First-principles data

Formula	Space group	System	Functional	Remark	Result	lab value
LaScGe2O7	C2	neutral O interstitial, 33-atom cell, from the pure elements	DFT (PBEsol)	-	E_f 1.21 eV	-
SrCaTi2O6	I-42m	-	MACE-MPA-0 (machine-learned potential)	-	formation energy -3.28 eV atom⁻¹	-
MgCdZnSe3	Imm2	-	DFT (PBEsol)	-	orientationally averaged effective hole mass (harmonic average) 0.298 m_0; modulus of rigidity (Hill average) 18.21 GPa; E_VRH 49.13 GPa; Hill-averaged Poisson ratio 0.349; polycrystalline longitudinal sound velocity 4.052 km s⁻¹	-
Ti2NbSi6	C222	-	DFT (PBEsol)	-	formation energy -0.67 eV atom⁻¹	-
La2Zn2AsSbO2	P4mm	-	DFT-LDA	doubtful: it includes the strain energy of another functional's geometry	formation energy -1.89 eV atom⁻¹	-
Ti2InN	P63/mmc	-	DFT-LDA	-	density of electronic states g(E) within roughly 0.2 eV on either side of the Fermi level 0.558 states/eV per atom	-
BaCrO4(1 1 0) slab	I41/amd	8.3 Å film	AM05	-	calculated minimum direct band gap 2.543 eV	bulk BaCrO4 (Pnma): optical gap = 2.63 eV (at an unstated temperature)
VMoO5	P4/n	Mg-for-Mo substitution, 1 in 4	DFT (PBEsol)	-	lattice constant a 6.610 Å; unit-cell edge length c 4.324 Å; average distance from the impurity site to the 4 nearest atoms 1.947 Å; change in cell volume per atom -1.491 %	-
SrTe3(1 0 0) slab	P-421m	15.5 Å film	HSE06 hybrid DFT	-	calculated VBM–CBM gap 1.48 eV	-
Al2SiSe	I-42d	-	MS-PBEl	-	electron effective mass m* 0.37 m_0	-
AuAg15In4	P4/mmm	neutral antisite Au on the In sublattice (site 1 of 2), 40-atom cell, from the pure elements	r2SCAN meta-GGA	-	E_f -0.11 eV	-
Fe2Co3Ge	P-3m1	-	r²SCAN+rVV10	-	maximum local spin moment 3.145 μB	-
Ba2MgUO6	Fm-3m	Sr substituting for Ba, 1 in 8	SevenNet-0 (machine-learned potential)	-	substitution energy 0.22 eV	-
Sc2BiTe	R-3m	(11-20) surface, 4.2 Å film	HSE06 hybrid DFT	-	density of electronic states g(E) within roughly 0.2 eV on either side of the Fermi level 0.556 states/eV per atom	-
HfCo3Al2	P-3m1	neutral vacancy on the Hf sublattice, 36-atom cell	DFT (PBEsol)	-	density of electronic states g(E) within roughly 0.4 eV on either side of the Fermi level 0.632 states/eV per atom; net spin magnetic moment per cell 0.000 μB; maximum local spin moment 0.000 μB	-
RuIr2NiAl4	P4mm	Ag-for-Ir substitution (14-fold site), 1 in 8	r²SCAN+SOC	-	density of electronic states g(E) within roughly 0.4 eV on either side of the Fermi level 0.286 states/eV per atom	-